Ni7Co2Fe3 (C2, #5), under biaxial strain of -2% in the (001) plane / mBEEF / density of states within about 0.4 eV of the Fermi energy: 0.512 states/eV per atom / electron spin polarization in an energy window around EF: -47.84 % / largest local magnetic moment (spin contribution): 3.024 μB
C4H5N2O3P (P21/c, #14), 2 GPa / DFT-LDA / calculated bandgap: 2.15 eV
MnS (I-4m2) / r²SCAN / lattice constant a: 3.948 Å / cell parameter along the c axis: 5.470 Å / D_calc: 3.388 g/cc / mean nearest-neighbor separation: 2.402 Å [experiment: MnS (α, cubic, Fm-3m): density 4 g/cm³ (298 K)]
Be2Sn2P3As (C2) / r²SCAN / conduction-band effective mass: 0.33 mₑ
Ni2CuSn (Amm2) / r²SCAN / D_calc: 9.579 g/cc / mean nearest-neighbor separation: 2.546 Å / lattice constant a: 4.254 Å / length of lattice vector b: 5.284 Å / cell parameter along the c axis: 9.243 Å / average Cu-site bond length (12 nearest neighbors): 2.636 Å
ZnCdTe2 (Pmn21, #31) / r²SCAN / energy relative to the I-42d ordering: 4.777 meV per atom
CoNi5S8 (F-43m) / PET-MAD-S 1.6 (machine-learned potential) / atomic volume: 14.6 Å³ per atom
Ta3Al (P4/mmm) / DFT-LDA / atomic volume: 16.7 Å³ per atom
Ir3Te4 (R-3m, #166), under biaxial strain of -0.8% in the (11-20) plane / r²SCAN / cell parameter along the c axis: 36.19 Å / D_calc: 10.90 g/cc / mean nearest-neighbor separation: 2.629 Å / distance from tellurium to the closest atom in its first coordination shell: 2.663 Å / distance from tellurium to the furthest atom in its first coordination sphere: 2.690 Å / perpendicular strain ε⊥ along the (11-20) normal: 0.638 %
Pt2CuAl (Pmmm) / SevenNet-0 (machine-learned potential) / lowest optical phonon frequency at Γ (imaginary shown as negative): 72.71 1/cm
LN-type TiZnO3, uniaxial strain ∥ [0001]: +1.2% / PET-OMAD-S (machine-learned potential) / atomic volume: 10.2 Å³ per atom
Ni5Fe3 (P4/mmm, #123), 9 GPa / GGA-PBEsol / atomic volume: 10.2 Å³ per atom
Ga3Pd2RhSc3 (P-62m, #189) / HISS+SOC / calculated bandgap: 0.00 eV
SnGeSeTe (Pm, #6), under biaxial strain of -3% in the (001) plane / DFT-LDA / calculated bandgap: 0.00 eV
Ni2Pt5Co2Pd (P2/m, #10), uniaxial strain ∥ [100]: +2% / r²SCAN+rVV10 / atomic volume: 13.6 Å³ per atom
NbGdO4 (I41/a, #88), under biaxial strain of -1.2% in the (001) plane / GGA-PBEsol / calculated bandgap: 3.54 eV [experiment: NbGdO4 (C2/c): optical gap 4.93 eV (from a fit that allows for excitons, at an unstated temperature, by diffuse reflectance, on a powder)]